At the RPBE level, the (110) c-BN surface (3.8 Å thick layer) (remark: doubtful: it includes the strain energy of another functional's geometry) shows a surface energy per unit area of 2.72 J/m2.
According to r²SCAN, a N_S center in PtS (P42/mmc, #131) (on 1 of 16 sublattice sites) has a theoretical largest spacing between adjacent energy levels near the Fermi level of 0.660 eV and a theoretical E_LUMO − E_HOMO of 0.000 eV. When PtS (tetragonal, B17, P42/mmc) is measured, the band gap is 0.64 eV (polycrystal, thermal gap, p-type).
At the PBE level, Al substituting for Ge in Si2GeO6 (C2) (1 in 4) shows a lattice parameter along the a axis of 8.901 Å, a lattice constant b of 5.015 Å, a lattice parameter c of 5.585 Å, an avg. dopant–NN distance (4 neighbors) of 1.754 Å and a per-atom volume change ΔV/V_0 of 1.635 %.
According to PBE, LaCoO3 (R-3c) has a lattice parameter along the a axis of 5.489 Å and a lattice parameter c of 13.12 Å. As measured, it has a = 5.439, c = 13.086 Å (295 K, powder XRD).